Computed values

HSE06+D3 gives Nb2AlScTe6 (P-3m1) a formation energy of -0.75 eV per atom.
r2SCAN+rVV10 gives NaCrTe2 (Fd-3m) a formation energy of -0.72 eV per atom.
r2SCAN+rVV10 predicts that Ga2In3Sb5 (C2) has a formation energy of -0.20 eV per atom.
HSE predicts that W6MnCo5Li2Na6O28 (Cm) has a formation energy of -1.97 eV per atom.
r2SCAN+rVV10 predicts that SiB2O5 (P3121) has a formation energy of -2.73 eV per atom.
r2SCAN+rVV10 predicts that NbRhF8 (R-3m) has a formation energy of -2.55 eV per atom.
r²SCAN predicts that Ga5Ca4As (P21/m) has a formation energy of -0.76 eV per atom.
r2SCAN+U predicts that Ga2Zn11O14 (P2/m) (spin-restricted) has a formation energy of -1.78 eV per atom.
r2SCAN+rVV10 predicts that Pd2La2S5 (P42/m) has a formation energy of -1.59 eV per atom.
r2SCAN+D4 gives LiZn3Sb5 (P-43m) a formation energy of -0.05 eV per atom.
r2SCAN+U gives AlMnF7 (P21/c) a formation energy of -3.07 eV per atom.
r2SCAN+rVV10 predicts that V4SiAs4 (Pmc21) has a formation energy of -0.57 eV per atom.
r²SCAN predicts that Sc2Mg2O5 (C2/m) has a formation energy of -3.39 eV per atom.
r²SCAN predicts that RuW2Si3 (R-3m) has a formation energy of -0.14 eV per atom.
r2SCAN+rVV10 predicts that Al2KSbO6 (C2/m) has a formation energy of -2.58 eV per atom.
r²SCAN predicts that NiNbC (Pmma) has a formation energy of -0.38 eV per atom.
r2SCAN+U predicts that Rh2CuO4 (Pnma) has a formation energy of -0.94 eV per atom.
r²SCAN predicts that AlLi5S4 (Pnma) has a formation energy of -1.45 eV per atom.
r²SCAN predicts that NiBTe3 (P-1) has a formation energy of -0.08 eV per atom.
r2SCAN+U gives Y2CuMnO5 (Pmn21) a formation energy of -2.87 eV per atom.
r2SCAN+rVV10 gives Pt2In2Te5 (P-3) a formation energy of -0.42 eV per atom.
r²SCAN predicts that Pb2Ni3S2 (R-3m) has a formation energy of -0.38 eV per atom.
r²SCAN predicts that Nb3N4 (Pnnm) has a formation energy of -1.15 eV per atom.
r²SCAN predicts that LiTaNb2N4 (Pbcn) has a formation energy of -1.39 eV per atom.
r²SCAN gives Bi4Sn2Cu2Sr (P1) a formation energy of -0.20 eV per atom.
r²SCAN predicts that Zr2Th3Sb2S (P4/mmm) has a formation energy of -1.01 eV per atom.
r²SCAN predicts that Mn3MoO6 (R-3) has a formation energy of -2.02 eV per atom.
r2SCAN+rVV10 gives YPd3Bi3 (P63/mmc) a formation energy of -0.43 eV per atom.
r2SCAN+rVV10 gives lithium hydride (F-43m) a formation energy of -0.42 eV per atom. Experimentally, LiH (Fm-3m) has a formation enthalpy of -90.66 kJ/mol, or -0.4698 eV/atom (298 K, heats of hydrolysis of LiH and Li in a closed bomb calorimeter).
r2SCAN+U+rVV10 predicts that V(AsO4)F (Pnma) has a formation energy of -2.00 eV per atom.
r²SCAN gives HfBa3Se5 (C2/m) a formation energy of -2.11 eV per atom.
r²SCAN gives MoN (P21212) (no spin) a formation energy of -0.44 eV per atom. Experiment gives MoN (phase not stated) a formation enthalpy of -17 kcal/mol, or -0.369 eV/atom.